DFT results

## CeIrIn5 (P4/mmm), Ga substituting for In (12-fold site), 1 in 20
HSE06 results
remark: doubtful
net μ_spin per cell: 3.808 μB

## hexagonal SrHf3As4 (#194)
PBEsol results
density of states N(E) averaged over approximately E_F ± 0.4 eV: 0.350 states/eV per atom

## A15 Cr3Ge
LDA (VWN) results
density of states N(E) averaged over approximately E_F ± 0.4 eV: 0.771 states/eV per atom

## rhombohedral La4InGa2 (#166), (10-11) facet, 4.5 Å film
r2SCAN+SOC results
calculated band-gap energy: 0.00 eV

## tetragonal MgHf3Pd4 (#123), neutral N at an interstitial site, 32-atom cell
PBEsol results
density of states N(E) averaged over approximately E_F ± 0.4 eV: 0.753 states/eV per atom

## rhombohedral Sc4RhPt2Zn (#166), (10-10) facet, 5.3 Å film
HSE12s results
remark: doubtful: it includes the strain energy of another functional's geometry
specific surface energy: 1.54 J/m2

## monoclinic Tl2Te3 (#12), Se dopant on a Te site (4-fold site), 1 in 18
MACE-MPA-0 (machine-learned potential) results
substitution energy E_sub: 0.25 eV

## monoclinic CaRhGe2 (#12), neutral Ge vacancy (site 3 of 3), 32-atom cell, from the pure elements
WC results
remark: doubtful: it includes the strain energy of another functional's geometry
energy of formation: 2.01 eV

## rock-salt AgF (#225), (001) facet, 4.9 Å film
rev-vdW-DF2 results
CBM depth below vacuum: 5.82 eV

## monoclinic Sn2Mo2S5Se3 (#8), P dopant on a S site (next to 3 Sn), 1 in 15
PET-OMat-S+D3(BJ) (machine-learned potential) results
substitution energy E_sub: 1.11 eV

## tetragonal Fe5GaAl2 (#139), neutral Fe vacancy (next to 8 Fe), 32-atom cell
PBEsol+DMFT results
largest long-lived d-shell local moment in the paramagnetic state: 2.147 μB
highest instantaneous on-site magnetic moment of the d electrons: 2.503 μB

## hexagonal close-packed Sn, (0001) facet, 21.3 Å film
HSE12 results
calculated band-gap energy: 0.00 eV
experiment: bulk Sn (Fd-3m): band gap = 0 eV (at an unstated temperature)

## hexagonal SrRh4Ga6 (#187), neutral Sr self-interstitial, 33-atom cell, from the pure elements
r2SCAN results
energy of formation: 4.33 eV

## Li2Ti2Pt2AlGa (P4mm)
PBEsol results
calculated band-gap energy: 0.00 eV

## orthorhombic Mn2Rh3Si (#65)
MACE-MPA-0 (machine-learned potential) results
heat of formation: -0.48 eV/atom

## tetragonal BaZn2AsSb (#129), (100) facet, 9.7 Å film
optB88-vdW results
remark: doubtful
density of states N(E) averaged over approximately E_F ± 0.2 eV: 0.357 states/eV per atom

## monoclinic In2Te (#12)
PBEsol results
density of states N(E) averaged over approximately E_F ± 0.2 eV: 0.410 states/eV per atom

## cubic Pt12Sn3Pb (#229)
r2SCAN results
heat of formation: -0.32 eV/atom

## hexagonal MgScNi (#189), (10-10) facet, 12.1 Å film
LDA results
remark: doubtful: it includes the strain energy of another functional's geometry
specific surface energy: 1.32 J/m2

## Sc2ZnGa, (110) film, about 9 Å thick, with Au for the outermost Ga
r2SCAN results
density of states N(E) averaged over approximately E_F ± 0.2 eV: 0.711 states/eV per atom

## rhombohedral In7P5Sb2 (#160), neutral In vacancy (site 2 of 7), 42-atom cell
r2SCAN+D3(BJ) results
remark: doubtful: the moment doesn't fit the electron count, so bands are partly filled on this k-mesh
calculated E_gap (HOMO-LUMO): 0.000 eV

## hexagonal MgLaAg2 (#194), (10-10) facet, 8.3 Å film
PET-OMAD-S (machine-learned potential) results
specific surface energy: 1.02 J/m2

## Pd3C (P6322)
r2SCAN results
average volume per atom: 13.1 Å3/atom

## MoMn2B4 (Immm)
PET-OMat-S (machine-learned potential) results
heat of formation: -0.47 eV/atom

## rhombohedral Ga6AsP5 (#146)
PBEsol results
heat of formation: -0.38 eV/atom

## trigonal In4Ga2TeSe5 (#156), Ge dopant on a Ga site (next to 1 In and 3 Se), 1 in 6
TASK results
net μ_spin per cell: 1 μB
maximum atom-resolved spin moment: 0.195 μB

## monoclinic NiAu2Sn4 (#12), (110) facet, 7.7 Å film
GAM results
remark: doubtful: it includes the strain energy of another functional's geometry
specific surface energy: 0.34 J/m2

## MgZn3Bi2Sb2N8 (P1)
PBEsol results
mixing energy relative to Mg2BiSbN4 and Zn2BiSbN4 in the Pmn21 structure: 1.489 meV per atom

## monoclinic Ge4SeTe3 (#6), neutral Se on the Te site (site 1 of 2), 32-atom cell, from the pure elements
r2SCAN results
energy of formation: -0.25 eV

## Ba3W2O9 (R-3c), Gd substituting for W, 1 in 4
PBEsol results
net μ_spin per cell: 4 μB
maximum atom-resolved spin moment: 6.689 μB

## orthorhombic ZrMo2B4 (#71)
HSE06 results
density of states N(E) averaged over approximately E_F ± 0.2 eV: 0.281 states/eV per atom

## orthorhombic MnAl6, Sb dopant on an Al site (site 1 of 3), 1 in 24
r2SCAN results
substitution energy E_sub: 1.10 eV